DFT results

1. NaSbTe<sub>2</sub> in R-3m: DFT-PBEsol volume 30.9 Å³/atom
2. RhCu3 in Cmmm: DFT-PBEsol volume 12.0 Å³/atom
3. monoclinic Ga2S3 in Cc: DFT-PBEsol volume 21.6 Å³/atom; vs lab value: volume 21.34 Å³/atom (294 K, diffraction)
4. ZrCuSiAs in P4/nmm: DFT (LDA) volume 15.4 Å³/atom
5. 6H-zinc sulfide: DFT-PBE volume 20.2 Å³/atom; vs lab value: ZnS (8-layer polytype, P63mc): volume 19.71 Å³/atom (diffraction)
6. W<sub>2</sub>MoReS<sub>8</sub> in Pmm2: rev-vdW-DF2 volume 17.9 Å³/atom
7. InGa<sub>3</sub>P<sub>2</sub>Sb<sub>2</sub> in Fmm2: SevenNet-l3i5 (machine-learned potential) volume 26.4 Å³/atom
8. CsRbSnCl<sub>6</sub> in F-43m: DFT-r2SCAN volume 30.7 Å³/atom
9. CrMnTe<sub>2</sub> in R3m: DFT-PBE volume 31.2 Å³/atom
10. α-cristobalite SiO2 in P41212: SevenNet-0 (machine-learned potential) volume 15.4 Å³/atom; vs lab value: volume 14.36 Å³/atom (301 K, diffraction)
11. alpha-gallium telluride: SevenNet-l3i5+D3(BJ) (machine-learned potential) volume 28.9 Å³/atom; vs lab value: volume 29.94 Å³/atom (diffraction)
12. HfTh3Pd12 in P-3m1: DFT-r2SCAN volume 17.8 Å³/atom
13. B<sub>2</sub>NP in R3m: DFT-PBE volume 8.9 Å³/atom
14. WTa in Ama2: EAM (force field) volume 17.2 Å³/atom
15. PbSnCl<sub>4</sub> in R-3m: PET-OMat-S (machine-learned potential) volume 28.7 Å³/atom
16. Si<sub>4</sub>Ge<sub>3</sub>C in P-43m: PET-OMAD-S (machine-learned potential) volume 17.9 Å³/atom
17. Si<sub>2</sub>GeC in P-4m2: DFT-PBEsol volume 14.9 Å³/atom
18. NiPtO<sub>4</sub> in P2/m: rev-vdW-DF2 volume 10.9 Å³/atom
19. proustite (silver thioarsenite): DFT-PBEsol volume 20.5 Å³/atom; vs lab value: volume 21.03 Å³/atom (300 K, diffraction)
20. MgZnO<sub>2</sub> in Pmc2<sub>1</sub>: r2SCAN+rVV10 volume 11.7 Å³/atom
21. Na3Ag2Cl5 in C2/m: DFT-PBE volume 22.6 Å³/atom
22. Ti2CuAl in Pmmm: DFT-r2SCAN volume 15.0 Å³/atom
23. PdAu in R-3m: DFT (LDA) volume 15.4 Å³/atom
24. BaPbTiSnO<sub>6</sub> in F-43m: DFT-PBE volume 13.5 Å³/atom